DFT results

Within AM05, LaRu2BGe2 [P4/mmm] is found to have a cell volume per atom of 16.0 Å³/atom. Within r2SCAN, Sr3Sc2O5Te [P4/mmm] is found to have a formation enthalpy of -3.25 eV/atom. Within HSE06, SrRu2Ga3 [P6/mmm] is found to have a formation enthalpy of -0.37 eV/atom. CaFe2O4-type strontium indium oxide ((001)-plane biaxial strain: -0.8%) was studied in PBE0, where its theoretical minimum direct band gap equals 4.333 eV. In the lab, unstrained SrIn2O4 (orthorhombic, Pnma) shows a band gap of 3.8 eV (powder, UV-vis diffuse reflectance). K2CaH3F [Immm] was studied in AK13, where its direction-averaged optical dielectric constant equals 2.102 and its directionally averaged long-wavelength refractive index equals 1.450. Within HSE06, MgInAlO4 [R3m] (+3% uniaxial deformation along [0001]) is found to have a theoretical minimum direct band gap of 4.426 eV. Al2Ga2N2AsSb [Pmm2] was studied in r2SCAN, where its cell volume per atom equals 18.0 Å³/atom. Within AFQMC, Mg3CdO4 [Cmmm] is found to have an energy of cohesion of 4.621 eV/atom. Within r2SCAN, TaGe2 [Fddd] is found to have a bulk resistivity at room temperature of 37.9 μΩ·cm. As measured, TaGe2 (CrSi2 type, P6222) has a resistivity of 35 μΩ cm (298 K). Rb3AuBr2 [I4/mmm] was studied in DD-r2SCANH, where its theoretical minimum direct band gap equals 4.883 eV. Within PBEsol, Pt2Ga2Al [P-3m1] is found to have a lowest optical-branch frequency at the BZ center (negative for an imaginary mode) of 94.10 1/cm, a basal-plane resistivity due to electron-phonon scattering at 300 K of 9.274 μΩ·cm, a phonon contribution to the c-axis resistivity at 300 K of 13.99 μΩ·cm, an e-ph coupling constant of 0.266 and a conduction-electron mean free path at 300 K of 16.50 nm. LaAuAs [P63/mmc] (on the lattice of LaPdAs) was studied in SevenNet-l3i5 (machine-learned potential) (remark: without LO-TO splitting), where its highest-frequency Γ mode without LO–TO splitting equals 171 1/cm. SrCa2Ga3 [P4/mmm] was studied in PBEsol (remark: without LO-TO splitting), where its highest-frequency Γ mode without LO–TO splitting equals 185 1/cm. In4AlGaP2As4 [Cm] (-0.75% biaxial strain in the (001) plane) was studied in PBEsol (remark: without LO-TO splitting), where its highest-frequency Γ mode without LO–TO splitting equals 354 1/cm. Within HSE06, YGaN2 [P2/m] is found to have a formation enthalpy of -0.81 eV/atom. CuGa2S3Br [Cm] was studied in r2SCAN (remark: doubtful), where its reciprocal of the direction-averaged inverse hole effective mass equals 1.105 mₑ. CaHgO2 [R-3m] was studied in r2SCAN, where its second-order elastic constant C33 equals 263.6 GPa, its second-order elastic constant C44 equals 2.10 GPa and its Poisson's ratio (Hill) equals 0.402. Within HSE06+D3(BJ), Sb2Se2Te [R3m] is found to have a theoretical energy gap of 0.44 eV. stannite Cu2HgSnSe4 [I-42m] (+1.5% uniaxial strain along [110], other dimensions held) was studied in r2SCAN, where its elastic strain energy equals 1.626 meV atom⁻¹ and its uniaxial stress (tension positive) equals 1.399 GPa. Within PBEsol, YTiIr2 [P4/mmm] is found to have a formation enthalpy of -0.79 eV/atom. CdSiS3 [R-3] was studied in vdW-DF-C09, where its second-order elastic constant C13 equals 44.45 GPa, its second-order elastic constant C33 equals 121.8 GPa, its second-order elastic constant C44 equals 10.38 GPa and its Poisson's ratio (Hill) equals 0.367. Within PBEsol, MgCdAs4 [F222] (periodic 1/1 multilayer) is found to have a bulk modulus of 43 GPa. NbNi2 [P6/mmm] was studied in RPA@r2SCAN, where its formation enthalpy equals -0.09 eV/atom. Pb7SnS8 [Fm-3m] was studied in PBEsol, where its cell volume per atom equals 25.4 Å³/atom. Within SevenNet-l3i5+D3(BJ) (machine-learned potential), In4AlAs3Sb2 [Cm] is found to have a lowest optical-branch frequency at the BZ center (negative for an imaginary mode) of 31.64 1/cm. PrFe2SiGe [Cmcm] was studied in PBEsol+SOC, where its magnetic moment equals 0.32 μB/atom. Within PBEsol, Ba4CaTe5 [R-3m] is found to have a second-order elastic constant C13 of 25.66 GPa, a second-order elastic constant C33 of 50.37 GPa, a second-order elastic constant C44 of 27.45 GPa, a Poisson's ratio (Hill) of 0.266, a polycrystalline longitudinal elastic wave velocity vl of 3.362 km/s and a vt (polycrystal) of 1.897 km/s. lutetium orthoniobate [P2/c] was studied in SOGGA, where its theoretical minimum direct band gap equals 3.570 eV. HfZr2BC [C2/c] was studied in HSE06, where its polycrystalline longitudinal elastic wave velocity vl equals 6.166 km/s, its vt (polycrystal) equals 3.712 km/s and its Debye characteristic temperature from elastic data equals 484.3 K. Within PET-OMAD-S (machine-learned potential), KZnSb [P4/nmm] (remark: without LO-TO splitting) is found to have a highest-frequency Γ mode without LO–TO splitting of 173 1/cm. Within r2SCAN+D3(BJ), Cs2SeI4 [I4/mmm] ((001)-plane biaxial strain: +2.4%) (remark: without LO-TO splitting) is found to have a highest-frequency Γ mode without LO–TO splitting of 136 1/cm. Ti2Pt2Ni2InAl [P-4m2] was studied in vdW-DF3-opt2, where its near-Fermi-level density of states (DOS, window half-width ≈ 0.2 eV) equals 0.802 states/eV per atom.